Calculated properties

Compound; Space group; System; Method; Remark; Result; experiment
full-Heusler SnCo2Sc; -; -; DFT-PBEsol; -; "mean density of states in a window of roughly ±0.4 eV centred on E_F 0.543 states/eV per atom; spin polarisation near the Fermi level 30.93 %; maximum site-projected spin moment 0.631 μ_B; magnetocrystalline anisotropy per atom (positive favours an easy axis over an easy plane) 0.000 meV/atom; magneto-crystalline anisotropy energy (MAE) per volume (positive values favour an easy axis) 0.000 MJ/m³; orbital contribution to the magnetic moment of the most magnetic element 0.027 μ_B"; ordered moment 0.55 μB (for Co, magnetization at 5 K)
ordered Sr1.5Ca1.5Zn; Pmmm; -; DFT-PBEsol; -; "mean density of states in a window of roughly ±0.4 eV centred on E_F 0.971 states/eV per atom; energy per atom referenced to the Pmma atomic arrangement 0.435 meV/atom"; -
WTiO4; I41md; +2.4% biaxial strain in the (001) plane; DFT-PBEsol; doubtful: the average over energy may be far from the value at the Fermi level itself, and can even change the other way; mean density of states in a window of roughly ±0.4 eV centred on E_F 0.488 states/eV per atom; -
AuBF5; P4/n; -; r²SCAN-L; doubtful: differences from other cells or methods may come from unequal k-meshes, smearings or other settings; mean density of states in a window of roughly ±0.4 eV centred on E_F 0.154 states/eV per atom; -
SnZr3Se6Te2; P1; P = 2 GPa; r²SCAN+D3(BJ); -; mean density of states in a window of roughly ±0.4 eV centred on E_F 0.197 states/eV per atom; -
Mg3HfRh8; P3m1; -; r²SCAN+rVV10+SOC; -; mean density of states in a window of roughly ±0.4 eV centred on E_F 0.671 states/eV per atom; -
Pd2Co5; Immm; NM calculation; DFT (LDA); -; mean density of states in a window of roughly ±0.4 eV centred on E_F 2.178 states/eV per atom; -
TaNbVWTe8; Cm; +4.5% biaxial strain in the (100) plane; optB88-vdW; -; "mean density of states in a window of roughly ±0.4 eV centred on E_F 0.632 states/eV per atom; spin polarisation near the Fermi level -9.72 %; maximum site-projected spin moment 1.268 μ_B"; -